Measurements on AlCu (C2/m) find a volume of 14.03 Å³/atom (diffraction). With EAM (force field), we obtain for AlCu [P3m1, trigonal] a cell volume per atom of 14 A^3/atom.
As measured, unstrained CaCO3 (R-3c) has a thermal conductivity of 4.64 W/(m K) (in the basal plane, 273 K). As measured, unstrained CaCO3 (calcite, R-3c) has a thermal conductivity of 4.64 W/(m K) and a thermal conductivity of 3.4 W/(m K) (single crystal, along c, 323 K). With PET-OMAD-S (machine-learned potential), we obtain for calcite calcium carbonate [R-3c, rhombohedral] (+1.5% strain applied along the [0001] axis) a lattice thermal conductivity (κ<sub>xx</sub> + κ<sub>yy</sub> + κ<sub>zz</sub>)/3 at room temperature of 2.985 W/mK, a lattice thermal conductivity perpendicular to the c axis at room temperature of 2.908 W/mK, a c-axis lattice thermal conductivity at room temperature of 3.138 W/mK and an average lattice thermal conductivity of the isotopically pure crystal at room temperature of 3.000 W/mK.
With GW (G₀W₀@PBE), we obtain for Be<sub>2</sub>CaP<sub>2</sub> [P-3m1, trigonal] a computed lowest direct bandgap of 2.514 eV.
With GFN1-xTB (tight binding), we obtain for BN (boron nitride) [P-6m2, hexagonal] (P-6m2 symmetry prior to optimization) a total energy per atom referenced to the zinc-blende (B3) structure of 116.3 meV per atom.
In the lab, InSb (F-43m) at ambient pressure shows a Poisson's ratio of 0.298 (isotropic average of measured elastic constants), a longitudinal speed of sound of 3.4 km/s and a transverse speed of sound of 1.91 km/s (293 K). In the lab, InSb (zincblende, F-43m) at ambient pressure shows a Debye temperature of 203 K (300 K). Calculations on zinc-blende InSb [F-43m] (at 8 GPa) with PBEsol yield a Poisson's ratio ν<sub>H</sub> in the Hill approximation of 0.384, a longitudinal wave velocity of the polycrystalline aggregate of 4.019 km s⁻¹, a polycrystalline shear wave velocity of 1.742 km s⁻¹ and a Debye temperature (elastic) of 188.0 K.
Calculations on Mg<sub>2</sub>Sb<sub>2</sub>Sr [P-3m1, trigonal] with GW (G₀W₀@LDA) yield a computed bandgap energy of 1.5 eV.
Experimentally, ZnS (F-43m) at ambient pressure has a highest zone-centre phonon of 277 cm⁻¹ (Raman scattering at room temperature). Calculations on wurtzite ZnS [P63mc] (at 5 GPa) with PBEsol (remark: without LO-TO splitting) yield an ω<sub>max</sub>(Γ) of 365 cm-1.
Calculations on NaNbS<sub>2</sub> [P6<sub>3</sub>/mmc, hexagonal] (-1% strain applied along the [0001] axis) with PBEsol yield a minimum optical phonon frequency ω<sub>min</sub> at the Γ point (imaginary modes negative) of 54.93 cm-1, a lattice thermal conductivity (κ<sub>xx</sub> + κ<sub>yy</sub> + κ<sub>zz</sub>)/3 at room temperature of 14.45 W/mK, a lattice thermal conductivity perpendicular to the c axis at room temperature of 19.19 W/mK, a c-axis lattice thermal conductivity at room temperature of 4.962 W/mK and an average lattice thermal conductivity of the isotopically pure crystal at room temperature of 14.52 W/mK.